Within HSE06@PBE, AgNO2 (Imm2) is found to have a computed band gap of 2.95 eV.

Within DFT-HSE06, NaCl-type thorium monoarsenide is found to have a computed band gap of 0.00 eV.

the TiWCN(11-20) surface (P3m1, trigonal) (thickness t = 5.7 Å) was studied in DFT (LDA), where its computed band gap equals 0.00 eV.

An ultrathin sheet of 4H-tin(IV) sulfide (number of layers: 3) was studied in r2SCAN+D3(BJ), where its computed band gap equals 1.80 eV. In the lab, bulk SnS2 (4-layer polytype, P63mc) shows a band gap of 2.22 eV (optical absorption).

Y2VPO8 (I-4m2, tetragonal) was studied in DFT-HSE06, where its computed band gap equals 4.68 eV.

Within DFT-PBEsol, Ti5Ni2PdSi8 (Pm, monoclinic) is found to have a computed band gap of 0.00 eV.

An ultrathin sheet of Hf2TiS6 (C2/m, monoclinic) (1L) was studied in DFT-HSE06, where its computed band gap equals 1.45 eV.

Within DFT-PBEsol, an ultrathin sheet of bismuth(III) sulfide is found to have a computed band gap of 1.04 eV.

An ultrathin sheet of MoSSe (Cm, monoclinic) (number of layers: 3) was studied in HSE06@PBE, where its computed band gap equals 1.48 eV. In experiments on MoSSe (P3m1), the optical gap is 1.78 eV (film, 1 layer, 0 K, photoluminescence of the neutral exciton).

Sr2SbVO6 (Amm2) was studied in HSEsol, where its computed band gap equals 0.00 eV.

Within DFT-PBEsol, the cobalt(II) telluride(10-10) surface (P6_3/mmc, hexagonal) (thickness t = 6.7 Å) is found to have a computed band gap of 0.00 eV.

Within DFT (LDA), the tantalum metal(110) surface (Im-3m, cubic) (thickness t = 4.7 Å) is found to have a computed band gap of 0.00 eV. As measured, bulk Ta (Im-3m) has a band gap of 0 eV (a metal, no gap).

Within DFT-PBEsol, the Al3NP2(11-20) surface (P3m1, trigonal) (thickness t = 7.2 Å) is found to have a computed band gap of 1.50 eV.

Within GW (G₀W₀@PBE), Be4Te3Se (P-43m, cubic) is found to have a computed band gap of 2.71 eV.

A (001) film of HfO2 (about 10 Å thick, with Se for the outermost O) was studied in DFT-r2SCAN, where its computed band gap equals 2.64 eV.

The (001) surface of Zr2N (P42/mnm) (4.9 Å film) was studied in DFT-r2SCAN, where its computed band gap equals 0.00 eV.